Crystal & Symmetry & Case & lab value & Method & Remark & Result \\
\hline
Ni2GaAl & P4/mmm & +1% biaxial strain in the (110) plane & - & DFT (PBE) & - & relative change in the (110) interplanar spacing -1.375 % \\
AlBNP & P3m1 & lattice parameters set to GaBNP values & - & PBE+D3(BJ) & - & density of states within about 0.2 eV of the Fermi energy 0.212 states/eV per atom \\
B₆N₅Sb & Cm & - & - & PBE+D3(BJ) & - & V/N 12.4 Å3/atom \\
VSi₂ & I4/mmm & - & VSi2 (P6422): volume = 12.82 Å³/atom (diffraction) & DFT (r2SCAN) & - & V/N 12.7 Å3/atom \\
Y₂Al₅BN₈ & P3m1 & at p = 9 GPa & - & vdW-DF-C09 & - & hole eff. mass (directional harmonic avg.) 0.794 mₑ \\
Rh2P & Fm-3m & - & - & PW91 & - & density of states within about 0.2 eV of the Fermi energy 0.310 states/eV per atom; average Fermi velocity 8.749 10⁵ m/s \\
TaNb₂ZrN₄ & R3m & - & - & LAK & - & density of states within about 0.2 eV of the Fermi energy 0.409 states/eV per atom \\
RbFeTe₂ & C2/c & - & - & PET-OMat-S (machine-learned potential) & - & formation enthalpy -0.42 eV atom⁻¹ \\
TiVO₄ & Cmmm & (100)-plane biaxial strain: -2.4% & - & DFT (PBEsol) & - & V/N 9.6 Å3/atom \\
ordered PbS₀.₂Te₀.₈ & I4/mmm & - & - & GFN1-xTB (tight binding) & without LO-TO splitting & top zone-centre optical mode 263 cm-1 \\
anatase TiO2 & I41/amd & - & volume = 11.17 Å³/atom (diffraction) & DFT (PBE) & - & V/N 11.7 Å3/atom \\
InGaSb2 & P3m1 & - & - & SevenNet-l3i5+D3(BJ) (machine-learned potential) & - & elastic stiffness coefficient c44 11.48 GPa; Voigt-Reuss-Hill Poisson ratio ν_VRH 0.347; H_V (empirical estimate) 2.044 GPa; polycrystalline longitudinal elastic wave velocity v_l 3.211 km/s; v_t (polycrystal) 1.554 km/s; elastic Debye temperature θ_D 164.3 K \\
Sr₂HfTiO₆ & I4/m & (001)-plane biaxial strain: +2.25% & - & DFT (PBE) & - & lattice parameter a 5.797 Å; c-axis lattice parameter 8.017 Å; mass density 6.135 g cm⁻³; average nearest-neighbor distance 2.138 Å; min. Ti–1NN distance 1.948 Å; maximum first-shell bond length around titanium 2.024 Å \\
Cd4HgZnS6 & Cm & - & - & DFT (PBE) & - & lattice parameter a 18.11 Å; lattice constant b 4.135 Å; c-axis lattice parameter 8.291 Å; mass density 4.993 g cm⁻³; average nearest-neighbor distance 2.499 Å; conventional unit cell angle β 103.3 ° \\
zinc blende AlAs & - & [111] axis strained uniaxially by +1.5% & - & MACE-MPA-0 (machine-learned potential) & - & strain energy E_s 1.997 meV atom⁻¹; uniaxial stress (tension positive) 1.829 GPa \\
NbWS₄ & P3̄m1 & - & - & PBE+D3(BJ) & - & V/N 18.0 Å3/atom \\
LiAuS₂ & P1̄ & P1̄ site ordering, fraction of unlike pairs = 64% & - & DFT (PBE) & - & mass density 5.053 g cm⁻³; average nearest-neighbor distance 2.381 Å; lattice parameter a 6.662 Å; lattice constant b 6.667 Å; c-axis lattice parameter 9.107 Å \\
ordered CuSe₀.₅Te₀.₅ & - & 2D sheet & - & DFT (PBEsol) & - & average nearest-neighbor distance 2.428 Å; vertical distance between the top and bottom atoms 3.771 Å; lattice parameter a 3.724 Å; average of the 7 shortest interatomic distances from the Cu site 2.514 Å \\
ordered Ag₂Sb₀.₇₅As₀.₂₅ & P4mm & - & - & DFT (PBEsol) & - & mass density 9.156 g cm⁻³; average nearest-neighbor distance 2.763 Å; lattice parameter a 4.207 Å; c-axis lattice parameter 13.36 Å; first-shell ⟨d⟩ at the Ag site 2.910 Å \\
paraelectric LiTaO₃ & - & uniaxially strained by +2% along [0001], zero transverse strain & - & DFT (PBEsol) & - & average nearest-neighbor distance 1.985 Å; min. Ta–1NN distance 1.989 Å; maximum first-shell bond length around tantalum 1.989 Å \\
inverse spinel Mg2SnO4 & Imma & +3% shear strain between [010] and [001] & - & PBE+D3 & - & electron band mass 0.29 mₑ \\
MgAl₃ & Cmmm & (001)-plane biaxial strain: -1.5% & - & MACE-MPA-0 (machine-learned potential) & without LO-TO splitting & top zone-centre optical mode 307 cm-1 \\
BaMnSb₂ & I4/mmm & [110] axis strained uniaxially by +1% & unstrained BaMnSb2 (I4/mmm): volume = 31.22 Å³/atom (diffraction) & DFT (PBEsol) & - & V/N 29.1 Å3/atom \\
V2SSe3 & - & sheet, on the lattice of W2SSe3 & - & DFT (r2SCAN) & doubtful & electron affinity (EA) 5.24 eV \\